First-principles data

## FeYI (P-3m1, no. 164)
r²SCAN results
volume: 27.4 Å³ per atom

## In2Ni3Se2 shandite
r²SCAN results
volume: 17.1 Å³ per atom

## NiCoRe2Si2 (Cmcm, no. 63)
r²SCAN results
volume: 11.7 Å³ per atom

## iron(III) fluoride (P21, no. 4)
r²SCAN+U results
volume: 12.3 Å³ per atom
experiment: FeF3 (R-3c): volume = 12.98 Å³/atom (diffraction)